In2Ga2As3Sb (Amm2) by OFR2 -> cell volume per atom 26.6 Å3/atom
AsGa4Sb3 (R3m, no. 160) by r2SCAN -> cell volume per atom 27.3 Å3/atom
La2LuO6Sc (P-6m2, no. 187) by MACE-MPA-0 (machine-learned potential) -> compression modulus 102 GPa
AgCsO2 (C2/c, no. 15), cell parameters taken from RbAgO2 by r2SCAN -> average nearest-neighbor distance 2.211 Å, ⟨d⟩ from the Cs site to its 6 NNs 2.949 Å
Li2AgBiF6 (R3) by PBEsol -> compression modulus 40 GPa
CdMg3S4 (P-43m, no. 215), -1.5% axial strain in the [001] direction by PBEsol -> lowest zone-center optical phonon frequency (negative if imaginary) 77.30 cm-1, average lattice thermal conductivity at room temperature 10.18 W/(m K), lattice thermal conductivity perpendicular to the c axis at room temperature 10.22 W/(m K), κ_L along the c axis at room temperature 10.09 W/(m K), average κ_L at room temperature (isotopically pure) 10.46 W/(m K)
Cu3Ti5 (Im-3m, no. 229) by PET-OMAD-S (machine-learned potential) (remark: without LO-TO splitting) -> highest Γ-point phonon frequency 241 cm-1
Co2YZn3 (Cmmm, no. 65) by HSE06 -> calculated bandgap 0.00 eV
purple plague (Al2Au), ε_biax = -1.5% in the (111) plane, all other strains zero by PET-OMat-S (machine-learned potential) -> E(ε) − E(0) 5.403 meV atom⁻¹, mean in-plane normal stress in the tension-positive convention -3.799 GPa
Ni3Ru2 (C2/m, no. 12) by r2SCAN -> density of states within about 0.4 eV of the Fermi energy 1.208 states/eV per atom, spin polarization near the Fermi level -36.71 %, maximum atom-resolved spin moment 0.818 μ_B
AlN3Sc2 (I4/mmm, no. 139) by HSE06 -> a-axis length 3.111 Å, cell parameter along the c axis 12.99 Å, mass density 4.199 g cm⁻³, average nearest-neighbor distance 2.085 Å, min. Sc–1NN distance 2.106 Å, maximum distance from Sc to its first-shell neighbors 2.325 Å
AgInMgSe3 (Cm, no. 8) by PBEsol -> modulus of rigidity (Hill average) 13.57 GPa, E_VRH 37.35 GPa, isotropic Poisson ratio (VRH) 0.377, longitudinal wave speed c_L in a polycrystal 3.715 km s⁻¹, S-wave velocity of the polycrystalline material 1.652 km s⁻¹
PdRh2Sn (I4/mmm, no. 139) by RPA@r2SCAN -> E_form -0.33 eV atom⁻¹
Cu3GeIn2 (P6/mmm, no. 191) by HSE06 -> density of states within about 0.2 eV of the Fermi energy 0.325 states/eV per atom
ScCuCoGa (F-43m) by SevenNet-0 (machine-learned potential) -> compression modulus 120 GPa
Br3Cl3CsIn2Y (P1, no. 1) by HISS -> modulus of rigidity (Hill average) 2.18 GPa, E_VRH 5.87 GPa, largest normal-mode wavenumber at the simulation cell's Brillouin-zone center 249.5 cm-1, energy of mixing ΔE_mix (reference states: CsYIn2Cl6 and CsYIn2Br6, both in space group R3) -1.466 meV atom⁻¹, isotropic Poisson ratio (VRH) 0.347, longitudinal wave speed c_L in a polycrystal 1.658 km s⁻¹
Al2O3 (R3m), +1.2% biaxial strain in the (10-10) plane by HSE06 -> calculated E_g (direct) 5.965 eV, E(ε) − E(0) 2.953 meV atom⁻¹, mean in-plane normal stress in the tension-positive convention 4.333 GPa [expt.: unstrained Al2O3 (corundum, R-3c): band gap = 9.1 eV (300 K, normal-incidence specular reflectance)]
Cd2GeN4Si (I-4, no. 82) by vdW-DF3-opt1 -> E_form -0.41 eV atom⁻¹
MgZnO2 (Pmmn) by TASK -> calculated bandgap 4.16 eV [expt.: Mg0.5Zn0.5O (alloy): band gap = 4.5 eV (film)]
MgTiO3 (C2/m) by rigid-ion Morse (force field) (remark: doubtful: it relaxed to a cell whose proportions differ from the given one's by over 8%) -> modulus of rigidity (Hill average) 54.80 GPa, E_VRH 138.7 GPa, isotropic Poisson ratio (VRH) 0.266, longitudinal wave speed c_L in a polycrystal 7.048 km s⁻¹, S-wave velocity of the polycrystalline material 3.983 km s⁻¹, Debye temperature from elastic constants 583.4 K [expt.: MgTiO3 (R-3): Debye temperature = 687 K (from elastic constants, from the density and sound velocities measured by Liebermann); MgTiO3 (ilmenite structure, R-3): longitudinal speed of sound = 8.38 km/s (polycrystal), transverse speed of sound = 4.49 km/s (polycrystal)]
As2Ga2In3P3 (R3m, no. 160) by HSE06 -> electron band mass 0.07 m_0
BaCa2Mg (Fm-3m, no. 225) by r2SCAN -> calculated bandgap 0.00 eV
PbGeTe4 (I422), -0.5% biaxial strain in the (001) plane by r2SCAN -> lowest zone-center optical phonon frequency (negative if imaginary) -112.1 cm-1
LiRuF6 (P312), +2% biaxial strain in the (11-20) plane by HSE06 -> net spin moment 0.38 μB/atom
AlGa3P4 (P3m1, no. 156), sheared by +3.6% between the [0001] and [1-100] axes by HSE06 (remark: without LO-TO splitting) -> highest Γ-point phonon frequency 454 cm-1
Mg3Mo2Rh6W (Cmmm, no. 65) by PBEsol -> longitudinal wave speed c_L in a polycrystal 5.533 km s⁻¹, S-wave velocity of the polycrystalline material 3.136 km s⁻¹, Debye temperature from elastic constants 425.1 K
PtY3Zn2 (P4/mmm, no. 123) by MACE-MPA-0 (machine-learned potential) -> cell volume per atom 22.3 Å3/atom
Li4BaBi2 (R-3m) by PBEsol -> calculated bandgap 0.35 eV
InNi2Zr (P63/mmc, no. 194) by MACE-MPA-0 (machine-learned potential) -> lowest zone-center optical phonon frequency (negative if imaginary) 82.18 cm-1
BiS6Sb3 (Cm, no. 8) by HSE06+D3(BJ) -> calculated bandgap 1.10 eV
RuSn2 (I4/mcm, no. 140), biaxially strained by +1% in the (110) plane by BEEF-vdW -> cell volume per atom 20.6 Å3/atom [expt.: unstrained RuSn2 (I4/mcm): volume = 19.37 Å³/atom (diffraction)]
CuFeZn6 (P4/mmm, no. 123) by TASK (remark: not the ground state) -> net spin moment 0.29 μB/atom